{"compound": "(100) Te surface", "space_group": "Cmmm, orthorhombic", "system": "6.8 Å film", "measured": "Te (A8, P3121): work function 4.76 eV (photoelectric)", "method": "optB88-vdW", "remark": "doubtful", "electron work function [eV]": 5.08}
{"compound": "InGa2P3", "space_group": "I-4m2", "system": "(100) surface, 7.9 Å film", "method": "LDA", "ionization potential (IP) [eV]": 5.40}
{"compound": "PbS2Sn", "space_group": "P21/m, monoclinic", "system": "2D slab, 1 layer", "method": "LDA", "remark": "doubtful", "average electron effective mass [m_0]": 0.21}
{"compound": "(100) InNi2Sb surface", "space_group": "Pmn21, orthorhombic", "system": "7.6 Å film", "method": "PBEsol", "surface energy per unit area [J m-2]": 1.24}
{"compound": "Ba6SnSiO10", "space_group": "I-42m", "method": "LDA", "remark": "doubtful: it includes the strain energy of another functional's geometry", "formation energy from the elements [eV atom⁻¹]": -2.90}
{"compound": "(100) ordered Zr0.5Ti0.5Si surface", "space_group": "Pmn21, orthorhombic", "system": "5.6 Å film", "method": "LDA", "N(E) within ~0.2 eV of EF [states/eV per atom]": 0.558}
{"compound": "PbTiBr6", "space_group": "R3", "method": "rSCAN", "computed bandgap energy [eV]": 1.61}
{"compound": "F6K2Ti", "space_group": "P-3m1, trigonal", "measured": "volume 14.63 Å³/atom (diffraction)", "method": "SevenNet-0 (machine-learned potential)", "volume per atom [Å^3/atom]": 15.6}
{"compound": "Hf3Zr", "space_group": "Imm2", "method": "PBE", "volume per atom [Å^3/atom]": 22.7}
{"compound": "(11-20) AlGaIn2P4 surface", "space_group": "P3m1, trigonal", "system": "6.1 Å film", "method": "PBEsol", "ionization potential (IP) [eV]": 5.55}
{"compound": "(10-10) dhcp Al surface", "system": "4.9 Å film", "measured": "Al (Fm-3m): mean surface energy 0.98 J/m²", "method": "PET-OMAD-S (machine-learned potential)", "surface energy per unit area [J m-2]": 0.89}
{"compound": "Cd5Se4Te", "space_group": "Cm", "system": "neutral Se vacancy (site 1 of 4), 30-atom cell", "measured": "CdSe0.8Te0.2 (alloy, P63mc): band gap 1.56 eV (film, optical absorption)", "method": "HSE06", "computed maximum gap around the Fermi energy [eV]": 1.202, "computed E_gap (HOMO-LUMO) [eV]": 1.202}
{"compound": "Cd3Hg3SSe5", "space_group": "P3m1, trigonal", "system": "neutral S interstitial (S_i), 36-atom cell, from the pure elements", "method": "LDA", "remark": "doubtful: it includes the strain energy of another functional's geometry", "defect formation enthalpy ΔHf [eV]": 0.82}
{"compound": "D023 Al3Zr", "system": "neutral Zr vacancy (V_Zr), 32-atom cell", "method": "r²SCAN", "N(E) within ~0.4 eV of EF [states/eV per atom]": 0.282}
{"compound": "Ir3Se4Te2", "space_group": "Cm, monoclinic", "method": "rSCAN", "remark": "doubtful: it includes the strain energy of another functional's geometry", "mixing energy relative to IrTe2 and IrSe2 in the C2/m structure [meV atom⁻¹]": -5.182}
{"compound": "GaP", "system": "Si substituting for P (Si_P), 1 in 16", "method": "PBE", "a-axis length [Å]": 5.512, "average of the 4 shortest interatomic distances from the doping site [Å]": 2.388, "lattice volume change on a per-atom basis [%]": 0.506}
{"compound": "HfSe3TeZr", "space_group": "P21/m, monoclinic", "method": "PBE+D3(BJ)", "a-axis length [Å]": 9.030, "unit-cell parameter b [Å]": 3.754, "lattice constant c [Å]": 9.035, "ρ [g cm⁻³]": 6.885, "mean nearest-neighbour distance [Å]": 2.697, "conventional unit-cell parameter β [deg]": 92.63}
{"compound": "(010) monoclinic Cu2S3Sn surface", "system": "16.9 Å film", "method": "r²SCAN", "computed smallest direct gap [eV]": 0.157}
{"compound": "(11-20) AgIrLa2Sb2 surface", "space_group": "R3m, rhombohedral", "system": "4.7 Å film", "method": "PBE", "surface energy per unit area [J m-2]": 0.67}
{"compound": "Sc4YN5", "space_group": "C2/m", "system": "neutral Y vacancy, 50-atom cell, from the pure elements", "method": "r²SCAN+D3(BJ)", "remark": "doubtful: it includes the strain energy of another functional's geometry", "defect formation enthalpy ΔHf [eV]": 9.56}
{"compound": "CoNiIn2", "space_group": "P4/mmm", "system": "(110) surface, 4.3 Å film", "method": "LDA", "N(E) within ~0.2 eV of EF [states/eV per atom]": 1.220, "near-EF spin polarization [%]": -34.58, "largest local spin magnetic moment μ_spin [μ_B]": 0.804}
{"compound": "(11-20) ordered InP0.5As0.5 surface", "space_group": "R3m, rhombohedral", "system": "10.6 Å film", "method": "r²SCAN", "ionization potential (IP) [eV]": 5.24}
{"compound": "RhSi3Th", "space_group": "I4mm, tetragonal", "system": "neutral Th interstitial (Th_i), 25-atom cell", "method": "optB88-vdW", "N(E) within ~0.4 eV of EF [states/eV per atom]": 0.416}
{"compound": "(11-20) ordered Cd0.5Zn0.5S surface", "space_group": "P3m1, trigonal", "system": "4.0 Å film", "method": "HSE06@PBE", "computed smallest direct gap [eV]": 3.659}